DFT results

crystal & symmetry & theory & estimated Stokes shift of Ce³⁺ [eV] & estimated width of each of Ce³⁺'s two emission bands at 300 K [meV] \\
\hline
Ca2HfO4 & No. 55 & an estimate of Ce³⁺'s light (PBEsol ΔSCF and a learned potential's force constants) & 0.27 & 224 \\
Ac3Al5O12 & Ia-3d & an estimate of Ce³⁺'s light (r2SCAN+U ΔSCF and a learned potential's force constants) & 0.29 & 232 \\
Ca2PN3 & No. 64 & an estimate of Ce³⁺'s light (r2SCAN+U ΔSCF and a learned potential's force constants) & 0.31 & 231 \\
Li4Sr3Si2N6 & No. 12 & an estimate of Ce³⁺'s light (PBEsol ΔSCF and a learned potential's force constants) & 0.22 & 194 \\